Computed values

When HfTi2N3 in C2/c is calculated with PET-OMat-S (machine-learned potential), the energy of formation is -1.78 eV per atom.
We ran PBE on CoCu2NiTi4 in P4mm ((110) biaxial strain, ε∥ = +3.6%, ε⊥ = 0) and found that its density of states within about 0.2 eV of the Fermi level is 0.936 states/eV per atom, its spin polarisation near the Fermi level is -19.56 %, its largest spin moment on one atom is 1.156 μB, its energy relative to the unstrained cell is 32.00 meV/atom and its mean in-plane stress, positive in tension is 9.481 GPa.
We ran PBEsol on Th2Zn17 in R-3m and found that its density is 8.806 g/cm³, its mean distance to the nearest neighbour is 2.606 Å, its lattice constant a is 8.897 Å, its lattice constant c is 13.00 Å and its mean distance from the Zn site to its first shell of neighbours is 2.690 Å. Experiment gives Th2Zn17 (R-3m) a = 9.03, c = 13.2 Å (Th2Zn17 type).
We ran PBE on bct Sn in I4/mmm and found that its density of states within about 0.2 eV of the Fermi level is 0.521 states/eV per atom and its mean Fermi velocity is 15.60 10⁵ m/s.
We ran LDA on BaAl2ZrO6 in Imm2 (remark: doubtful: it includes the strain energy of another functional's geometry) and found that its energy of formation is -3.32 eV per atom.
When C4Fe3Ru in R3 (under biaxial strain of -2.25% in the (11-20) plane) is calculated with PBE (remark: doubtful: it includes the strain energy of another functional's geometry), the energy relative to the unstrained cell is 42.72 meV/atom.
When CFeV in P3m1 (+1.6% [0001] uniaxial strain) is calculated with PBEsol (remark: doubtful), the uniaxial stress, positive in tension is 4.719 GPa.
When cubic Cs3Sb (+1.2% [110] uniaxial strain) is calculated with PBEsol (remark: without LO-TO splitting), the top optical phonon is 74 cm⁻¹.
We ran PBEsol0 on CsPbBr2Cl in P4/mmm (-0.8% biaxial strain in the (100) plane) and found that its computed smallest direct gap is 3.096 eV. As measured, unstrained CsPbBr2Cl (alloy, Pnma) has a band gap of 2.59 eV.
When BrCdCsI2 in Fmmm is calculated with LDA, the mean electron mass is 0.39 electron masses.
We ran GFN1-xTB (tight binding) on ordered In0.5Ga0.5N in P3m1 (under biaxial strain of -1% in the (0001) plane) and found that its energy relative to the unstrained cell is 1.451 meV/atom and its mean in-plane stress, positive in tension is -1.626 GPa.
When elpasolite (AlF6K2Na) (under biaxial strain of +0.75% in the (111) plane) is calculated with MACE-MPA-0+D3(BJ) (machine-learned potential), the volume is 13.7 Å³ per atom. As measured, unstrained AlF6K2Na (Fm-3m) has a volume of 13.36 Å³/atom (diffraction).